- mullite-type Al4Bi2O9: PBE0@PBE calculated lowest direct bandgap 4.719 eV
- B2 MnPd (space group Pm-3m), ε_biax = +3% in the (110) plane, all other strains zero: GGA-PBE density of electronic states g(E) within roughly 0.4 eV on either side of the Fermi level 0.586 states/eV per atom, largest local magnetic moment (spin contribution) 3.901 Bohr magnetons [lab value: unstrained MnPd (P4/mmm): ordered moment = 4.4 μB (for Mn, neutron diffraction)]
- rhombohedral Ta2TiC2 (tantalum titanium carbide) (space group R-3m): LDA (remark: doubtful: it includes the strain energy of another functional's geometry) formation energy from the elements -0.85 eV atom⁻¹
- B7N4P3 (space group R3m), +0.75% biaxial strain in the (0001) plane: GGA-PBEsol strain perpendicular to the (0001) plane -0.245 %
- monoclinic HgZnGaSb2 (mercury zinc gallium antimonide) (space group P2/m): GGA-PBE avg. NN distance at the Sb site (5 neighbors) 2.959 angstrom
- wurtzite AlN (space group P63mc), +1.2% biaxial strain in the (0001) plane: r²SCAN static dielectric constant 8.4 [lab value: unstrained AlN (P63mc): static permittivity = 8.9 (at 1 GHz)]
- cubic RuO2 (ruthenium oxide) (space group Fm-3m): GGA-PBE (remark: doubtful: it includes the strain energy of another functional's geometry) energy relative to the rutile phase 208.4 meV per atom
- CO2 (space group P3221): r²SCAN calculated band gap E_g 6.99 eV
- tetragonal SnMgO2 (tin magnesium oxide) (space group P4mm): r²SCAN+rVV10 density 4.189 g/cc, mean NN distance 2.036 angstrom, length of lattice vector a 3.812 angstrom, unit-cell parameter c 4.775 angstrom, avg. NN distance at the Mg site (4 neighbors) 1.987 angstrom
- Ga2SeS, 2D slab: GGA-PBE length of lattice vector a 3.720 angstrom, b lattice parameter 6.435 angstrom, mean NN distance 2.395 angstrom, z_max − z_min of the atomic positions 4.916 angstrom, minimum first-shell distance around Se 2.478 angstrom, longest Se bond length in the first coordination shell 2.490 angstrom
- MgZnTe2 (space group P3m1), -0.8% biaxial strain in the (0001) plane: GGA-PBEsol (remark: without LO-TO splitting) highest-frequency Γ mode without LO–TO splitting 267 cm⁻¹
- orthorhombic intermetallic Ti2TaMo3 (space group Cmmm), ε_biax = -1% in the (001) plane: GGA-PBEsol calculated band gap E_g 0.00 eV
- orthorhombic Nb5C2N3 (space group Immm), ε_biax = +1.2% in the (001) plane: GGA-PBE longest N bond length in the first coordination shell 2.282 angstrom, strain perpendicular to the (001) plane -1.012 %
- orthorhombic intermetallic Mn3FePd3Ni (space group Imm2), under uniaxial strain of -1.5% in the [100] direction: PET-OMat-S (machine-learned potential) (remark: not the ground state) mean atomic volume 14.1 Å^3/atom
- cubic Ag (space group Fm-3m), under uniaxial strain of +3.6% in the [110] direction: GGA-PBE density 9.940 g/cc, mean NN distance 2.921 angstrom, minimum first-shell distance around Ag 2.921 angstrom, longest Ag bond length in the first coordination shell 3.039 angstrom, mean transverse normal strain -1.253 % [lab value: unstrained Ag (cubic close-packed, Fm-3m): density = 10.5 g/cm³]
- tetragonal intermetallic CoPtSn4 (space group P4/mmm): RPBE lowest q = 0 optical phonon frequency ν_opt (minus sign if imaginary) 63.49 cm⁻¹
- BiSbSeTe2 (space group Cm), +1.5% biaxial strain in the (001) plane: r²SCAN+D3(BJ) strain energy E_s 2.256 meV per atom, average of the two in-plane principal stresses (tension taken as positive) 0.755 GPa
- tetragonal intermetallic Mn2GaAlSn2 (space group P4mm), ferromagnetic order: GGA-PBEsol (remark: doubtful: it includes the strain energy of another functional's geometry) formation energy from the elements -0.07 eV atom⁻¹
- hexagonal intermetallic Sc3In2Ga3 (space group P-6m2): LDA density of electronic states g(E) within roughly 0.2 eV on either side of the Fermi level 0.849 states/eV per atom
- ScCo2 (space group Fd-3m): WC magnetic moment 0.33 Bohr magnetons per atom
- trigonal Sn3SSe2 (space group P-3m1): vdW-DF-C09 lowest q = 0 optical phonon frequency ν_opt (minus sign if imaginary) 45.59 cm⁻¹
- trigonal Mg3SSeTe (space group P3m1), P = 1 GPa: GGA-PBE length of lattice vector a 4.245 angstrom, unit-cell parameter c 10.47 angstrom, density 3.166 g/cc, mean NN distance 2.550 angstrom, minimum first-shell distance around Te 2.714 angstrom, longest Te bond length in the first coordination shell 2.783 angstrom
- SnSi3O8 (space group P3m1): GGA-PBEsol density 2.349 g/cc, mean NN distance 1.632 angstrom, length of lattice vector a 5.434 angstrom, unit-cell parameter c 9.149 angstrom, avg. NN distance at the Sn site (4 neighbors) 1.882 angstrom
- L12 PtFe3, under uniaxial strain of +2% in the [001] direction: PET-OMat-S (machine-learned potential) mean atomic volume 13.1 Å^3/atom [lab value: unstrained PtFe3 (Pm-3m): volume = 12.97 Å³/atom (diffraction)]
- Ni (space group Fm-3m): LDA density of electronic states g(E) within roughly 0.2 eV on either side of the Fermi level 1.688 states/eV per atom, mean Fermi velocity ⟨v_F⟩ 2.799 10⁵ m/s, spin polarization near the Fermi level -76.49 %, Hill-averaged shear modulus G_H 112.9 GPa, modulus of elasticity (Hill average) 295.1 GPa, c11 346.5 GPa [lab value: shear modulus = 76 GPa (electroformed), Young's modulus = 200 GPa (fcc), C11 = 247 GPa (fcc, 300 K)]
- rock-salt HfC (space group Fm-3m): PET-OMAD-S (machine-learned potential) mean atomic volume 12.2 Å^3/atom
- Pt3GeSe4, sheet: HSEsol (remark: doubtful) electron affinity χ 5.25 eV
- trigonal Mo4Se3Te5 (space group P3m1): PET-OMat-S (machine-learned potential) (remark: doubtful: it includes the strain energy of another functional's geometry) formation energy from the elements -0.40 eV atom⁻¹
- tetragonal CdCoO2 (cadmium cobalt oxide) (space group P-4m2), under uniaxial strain of +0.5% in the [110] direction: GGA-PBEsol largest local magnetic moment (spin contribution) 2.304 Bohr magnetons, strain energy E_s 0.015 meV per atom, longitudinal stress in uniaxial tension (+) or compression (−) 0.144 GPa
- rhombohedral intermetallic Ag2Cu2Al (space group R3m): EAM (force field) mean atomic volume 15.1 Å^3/atom
- orthorhombic intermetallic Fe3Pt4Ni5 (space group Amm2), ε_biax = +3% in the (010) plane: EAM (force field) mean atomic volume 12.4 Å^3/atom
- SnGeSb4Te8, sheet, -1% uniaxial strain along a shortest lattice vector: PET-MAD-S 1.6 (machine-learned potential) strain energy E_s 0.452 meV per atom, uniaxial stress as force per unit width (positive for tension) -0.631 N/m